Pb$_{3}$Sn$_{3}$Se$_{2}$Te$_{4}$ (space group C2/m) | PET-MAD-S 1.6 (machine-learned potential) | lowest zone-centre optic mode frequency (negative when imaginary): 15.72 cm^-1
Ta$_{2}$Mo$_{5}$ (space group R-3m), +2% biaxial strain in the (10-10) plane | GGA-PBEsol | V/N: 16.3 Å³ per atom
C$_{4}$H$_{12}$I$_{4}$N$_{2}$ (space group P-1), at 3 GPa | rVV10 (remark: doubtful) | m$_{e}$*: 1.04 m_0
C10H6S2 (space group P-1) | SCC-DFTB+LJ (tight binding) (remark: doubtful) | m$_{e}$*: 7.17 m_0
CdAuF$_{5}$ (space group P-1), -2.25% biaxial strain in the (001) plane | WC | calculated direct band gap: 2.443 eV
Li$_{2}$TeI$_{6}$ (space group R-3) | mBJ | reciprocal of the direction-averaged inverse hole effective mass: 1.822 m_0
Hf5RhRu4 (space group P4/mmm), +2% biaxial strain in the (001) plane | GGA-PBEsol (remark: doubtful) | density of electronic states g(E) within roughly 0.2 eV on either side of the Fermi level: 0.401 states/eV per atom
Cl (space group Cmce), at 3 GPa | HSE06+D3 | longest Cl bond length in the first coordination shell: 1.970 Å | volumetric strain: -24.81 %
SnS$_{2}$ (space group P-6m2), on the lattice of MoS2 | DFT-LDA | reflectance (589 nm): 18.25 % | refractive index at a wavelength of 589 nm: 2.445 | extinction coefficient at 589 nm: 0.309 | refractive index at a wavelength of 193 nm: 2.309 | extinction coefficient at 193 nm: 2.718; vs measured: unstrained SnS2 (P-3m1): refractive index = 2.16 (along c)
RbNa$_{2}$AgO$_{2}$ (space group I4/mmm), on the lattice of CsNa2AgO2 | MACE-MPA-0 (machine-learned potential) | G$_{H}$: 7.04 GPa | Hill-averaged Young's modulus: 19.31 GPa | C$_{11}$: 41.32 GPa | C$_{12}$: 16.84 GPa | C$_{13}$: 21.63 GPa | C$_{33}$: 26.12 GPa
Ni$_{5}$GaP (space group P4/mmm) | r²SCAN+rVV10 | density of electronic states g(E) within roughly 0.2 eV on either side of the Fermi level: 0.165 states/eV per atom
TiNb$_{2}$WCo$_{2}$ (space group I4mm), +1.5% biaxial strain in the (001) plane | r2SCAN meta-GGA | (001) out-of-plane strain: -1.153 %
GaVO4 (space group Cmcm), on the lattice of AlVO4 | HSE06 hybrid DFT (remark: doubtful) | reciprocal of the direction-averaged inverse hole effective mass: 1.343 m_0
PbCa$_{3}$O$_{4}$ (space group Pm-3m) | GGA-PBEsol | ΔE$_{f}$: -2.50 eV/atom
AlSF (space group P-1) | r²SCAN+D3(BJ) | G$_{H}$: 19.18 GPa | Hill-averaged Young's modulus: 47.97 GPa | Poisson's ratio (Voigt–Reuss–Hill average): 0.251
Hf$_{4}$Au$_{4}$BiSb$_{3}$ (space group Fmm2) | rVV10 | ΔE$_{f}$: -0.25 eV/atom
rock-salt InN | SevenNet-0 (machine-learned potential) | V/N: 13.1 Å³ per atom; vs measured: InN (P63mc): volume = 15.39 Å³/atom (diffraction)
PdPt$_{2}$NiGe$_{2}$ (space group P3m1), at 3 GPa | HSE06 hybrid DFT | calculated electronic band gap: 0.00 eV
FePdB$_{2}$ (space group Imma), spins ferromagnetic | GGA-PBEsol | lattice constant a: 2.990 Å | b-axis lattice constant: 3.161 Å | c lattice constant: 15.08 Å | density: 8.569 g/cm^3 | average nearest-neighbor distance ⟨d$_{NN}$⟩: 1.991 Å
Ni2CuIn2 (space group P-3m1), -3% biaxial strain in the (0001) plane | MACE-MPA-0 (machine-learned potential) | energy relative to the unstrained structure: 15.63 meV/atom | average in-plane stress (tensile positive): -5.100 GPa
IrNi$_{5}$ (space group P-62m), +1.5% biaxial strain in the (0001) plane | GGA-PBEsol | (0001) out-of-plane strain: -1.130 %
SrC$_{4}$O$_{4}$ (space group I4$_{1}$/amd) | HSE06 hybrid DFT | calculated electronic band gap: 5.62 eV
TaCu (space group R-3m) | PET-MAD-S 1.6 (machine-learned potential) | elastic Debye temperature θ$_{D}$: 222.2 K
MgAlBr$_{6}$ (space group Fm-3m) | MACE-MPA-0 (machine-learned potential) | longitudinal wave velocity of the polycrystalline aggregate: 3.072 km/s | transverse acoustic velocity v$_{T}$ in polycrystalline form: 1.090 km/s | elastic Debye temperature θ$_{D}$: 113.3 K
CuFeCoSnGe (space group Pmma), spins parallel | GGA-PBEsol | net spin moment: 0.25 μB per atom
TiMnCo$_{4}$ (space group F-43m), +3% biaxial strain in the (001) plane | DFT-LDA | energy relative to the unstrained structure: 17.98 meV/atom | average in-plane stress (tensile positive): 8.810 GPa
CoAlSn (space group Pnma) | PET-OMat-S (machine-learned potential) (remark: without LO-TO splitting) | highest phonon wavenumber at q = 0 (without LO–TO splitting): 328 cm^-1
V$_{2}$MoSe$_{4}$Te$_{2}$ (space group P-6m2) | rev-vdW-DF2 | density of electronic states g(E) within roughly 0.2 eV on either side of the Fermi level: 0.490 states/eV per atom | electron spin polarization in an energy window around E$_{F}$: -36.56 % | maximum local spin moment: 0.856 μB
TaWMo$_{2}$Se$_{8}$ (space group P-6m2) | rev-vdW-DF2 | ΔE$_{f}$: -0.67 eV/atom
rock-salt NpSb | PBEsol+SOC | net spin moment: 1.74 μB per atom
Mn4Fe3Ni (space group P-4m2) | SevenNet-l3i5 (machine-learned potential) | V/N: 10.7 Å³ per atom
TaC (space group P6$_{3}$/mmc), started as wurtzite | PET-MAD-S 1.6 (machine-learned potential) | elastic Debye temperature θ$_{D}$: 418.4 K; vs measured: TaC (Fm-3m): Debye temperature = 573 K (from elastic constants, per gram-atom basis, average or preferred value)